Simulation summary

Within PBEsol, FeNi [R$\bar{3}$m] is found to have a D(E) averaged from about 0.4 eV below to about 0.4 eV above E$_{F}$ of 1.088 states/eV per atom, a spin polarization around the Fermi energy of -38.00 % and a highest spin magnetic moment among all atomic sites of 2.413 μ_B. As measured, FeNi (alloy, Fm-3m) has an ordered moment of 2.6 μB (for Fe, neutron diffuse scattering).